Simulation summary

Task: estimate the WC result for zinc-blende HfC.
Answer: shear modulus (Hill average) 23.01 GPa, Young's modulus (Hill average) 66.02 GPa, elastic constant C11 175.3 GPa, elastic constant C12 165.5 GPa and elastic constant C44 55.35 GPa
In experiments on HfC (Fm-3m), the Young's modulus is 460 GPa. In experiments on HfC (rock salt, Fm-3m), the shear modulus is 179 GPa.

Q: What does PET-MAD-S 1.6+D3(BJ) (machine-learned potential) give for SnGeO4 (P-421m)?
A: The shear modulus (Hill average) is 115.2 GPa, the Young's modulus (Hill average) is 294.4 GPa, the elastic constant C11 is 278.2 GPa, the elastic constant C12 is 177.8 GPa, the elastic constant C13 is 157.8 GPa and the elastic constant C33 is 499.3 GPa.

Q: What does PBEsol give for InGaPSb (R3m)?
A: The shear modulus (Hill average) is 31.23 GPa, the Young's modulus (Hill average) is 79.47 GPa, the elastic constant C11 is 106.7 GPa, the elastic constant C12 is 37.92 GPa, the elastic constant C13 is 29.98 GPa and the elastic constant C33 is 114.8 GPa.

Task: estimate the PET-OMat-S (machine-learned potential) result for trigonal Sc5FeN6 (P-3m1).
Answer: shear modulus (Hill average) 142.9 GPa, Young's modulus (Hill average) 344.7 GPa, elastic constant C11 388.5 GPa, elastic constant C12 113.0 GPa, elastic constant C13 88.66 GPa and elastic constant C33 401.8 GPa

Task: estimate the PET-OMat-S (machine-learned potential) result for monoclinic ordered Sc0.875Al0.125N (C2/m).
Answer: shear modulus (Hill average) 146.2 GPa and Young's modulus (Hill average) 351.3 GPa

Task: estimate the EAM (force field) result for Al.
Answer: shear modulus (Hill average) 25.66 GPa, Young's modulus (Hill average) 69.09 GPa, elastic constant C11 104.6 GPa, elastic constant C12 59.97 GPa, elastic constant C44 28.17 GPa and Poisson's ratio (Hill average) 0.346
As measured, it has a shear modulus of 25 GPa (approximate), a Young's modulus of 69 GPa (bulk), a C11 of 108 GPa (fcc), a C12 of 61 GPa (single crystal, 300 K), a C44 of 28.34 GPa (single crystal, 298 K) and a Poisson's ratio of 0.34.

Q: What does PET-MAD-S 1.6+D3(BJ) (machine-learned potential) give for rhombohedral In3Ga3AlAs7 (R3m)?
A: The shear modulus (Hill average) is 32.52 GPa, the Young's modulus (Hill average) is 82.98 GPa, the elastic constant C11 is 109.1 GPa, the elastic constant C12 is 39.48 GPa, the elastic constant C13 is 33.51 GPa and the elastic constant C33 is 124.7 GPa.

Task: estimate the r2SCAN result for trigonal Al3As2Sb (P3m1).
Answer: shear modulus (Hill average) 39.77 GPa, Young's modulus (Hill average) 99.32 GPa, elastic constant C11 124.1 GPa, elastic constant C12 37.56 GPa and elastic constant C13 32.62 GPa

Task: estimate the PET-MAD-S 1.6 (machine-learned potential) result for hexagonal Ca2Y2CSb2 (P-6m2).
Answer: shear modulus (Hill average) 24.57 GPa, Young's modulus (Hill average) 63.45 GPa, elastic constant C11 73.45 GPa, elastic constant C12 41.00 GPa, elastic constant C13 32.82 GPa and elastic constant C33 97.76 GPa

Q: What does PET-MAD-S 1.6 (machine-learned potential) give for trigonal YIn2N3 (P-3m1)?
A: The shear modulus (Hill average) is 95.87 GPa, the Young's modulus (Hill average) is 241.4 GPa, the elastic constant C11 is 322.1 GPa, the elastic constant C12 is 103.6 GPa, the elastic constant C13 is 82.36 GPa and the elastic constant C33 is 322.4 GPa.

Task: estimate the PET-OMat-S (machine-learned potential) result for trigonal YbZn2Sb2 (P-3m1) (in the unit cell of YbMg2Sb2) (remark: doubtful: it relaxed to a cell whose proportions differ from the given one's by over 8%).
Answer: shear modulus (Hill average) 12.20 GPa, Young's modulus (Hill average) 33.00 GPa, elastic constant C11 56.59 GPa, elastic constant C12 44.57 GPa, elastic constant C13 18.38 GPa and elastic constant C33 61.83 GPa

Q: What does EAM (force field) give for ZrTa (P-3m1) (remark: doubtful: it relaxed to a cell whose proportions differ from the given one's by over 8%)?
A: The shear modulus (Hill average) is 18.80 GPa, the Young's modulus (Hill average) is 53.38 GPa, the elastic constant C11 is 131.9 GPa, the elastic constant C12 is 116.9 GPa, the elastic constant C13 is 77.56 GPa and the elastic constant C33 is 191.0 GPa.